{"compound": "chalcopyrite zinc tin diphosphide", "space_group": "No. 122", "method": "HSE06", "calculated least direct gap [eV]": 1.74, "calculated band gap with spin-orbit coupling [eV]": 1.70, "experiment": "band gap 1.64 eV (chalcopyrite, photoelectrochemical measurement), band gap 1.45 eV (chalcopyrite, 300 K, direct, undoped)"}
{"compound": "CsB(OH)4·2H2O", "space_group": "No. 5", "method": "HSE06", "calculated least direct gap [eV]": 6.97}
{"compound": "K2O7Si2Sn", "space_group": "No. 148", "method": "HSE06", "calculated least direct gap [eV]": 6.46}
{"compound": "Cu2RbS4Ta", "space_group": "No. 57", "method": "HSE06", "calculated least direct gap [eV]": 3.01}
{"compound": "Ge5Na2Zn", "space_group": "No. 122", "method": "HSE06", "calculated least direct gap [eV]": 1.35}
{"compound": "SrMgCdP2", "space_group": "P3m1", "method": "HSE06", "calculated least direct gap [eV]": 1.94}
{"compound": "KBaGeP2", "space_group": "Fmmm", "method": "HSE06", "calculated least direct gap [eV]": 1.07}
{"compound": "Zn2In2N3F", "space_group": "P-4m2", "method": "HSE06", "calculated least direct gap [eV]": 1.30}
{"compound": "lithium zinc vanadate", "space_group": "No. 7", "method": "r2SCAN", "calculated least direct gap [eV]": 3.52}
{"compound": "BaSn(BO3)2", "space_group": "R-3", "method": "r2SCAN", "calculated least direct gap [eV]": 4.83}
{"compound": "sodium bismuth disulfide", "space_group": "No. 15", "method": "r2SCAN", "calculated least direct gap [eV]": 1.26, "experiment": "NaBiS2 (alloy, Fm-3m): band gap 1.4 eV (nanostructure, optical absorption)"}
{"compound": "Bi2NaSe4Tl", "space_group": "No. 166", "method": "HSE06", "calculated least direct gap [eV]": 1.04}
{"compound": "AsKZn", "space_group": "No. 194", "method": "HSE06", "calculated least direct gap [eV]": 1.24}
{"compound": "GaO3Rh", "space_group": "No. 33", "method": "HSE06", "calculated least direct gap [eV]": 3.24}
{"compound": "Al2C2Ca", "space_group": "No. 164", "method": "HSE06", "calculated least direct gap [eV]": 2.77}
{"compound": "C4H2N2S2", "space_group": "No. 2", "method": "HSE06+D3", "calculated least direct gap [eV]": 4.38, "density [g/cm³]": 1.76, "energy above competing phases [meV/atom]": 305}
{"compound": "layered trirutile LiMoNbO6", "method": "HSE06", "calculated least direct gap [eV]": 3.54}
{"compound": "GeI2Y2", "space_group": "No. 166", "method": "r²SCAN+rVV10", "calculated least direct gap [eV]": 0.78}
{"compound": "Ca5Cl20Cs6In4", "space_group": "No. 1", "method": "HSE06", "calculated least direct gap [eV]": 4.40}
{"compound": "zinc tin antimonide", "space_group": "No. 122", "method": "HSE06", "calculated least direct gap [eV]": 0.49, "density [g/cm³]": 5.61, "energy above competing phases [meV/atom]": -40, "experiment": "band gap 0.4 eV (chalcopyrite, 298 K), density 5.752 g/cm³ (chalcopyrite, X-ray)"}
{"compound": "wolframite-type gallium orthoniobate", "method": "HSE06", "calculated least direct gap [eV]": 4.82}
{"compound": "CdNa2Se2", "space_group": "No. 122", "method": "HSE06", "calculated least direct gap [eV]": 2.24}
{"compound": "hexagonal lanthanum trichloride", "space_group": "No. 176", "method": "r2SCAN", "calculated least direct gap [eV]": 4.43, "experiment": "band gap 7.0 eV"}
{"compound": "InO2Rb", "space_group": "No. 194", "method": "HSE06", "calculated least direct gap [eV]": 3.84}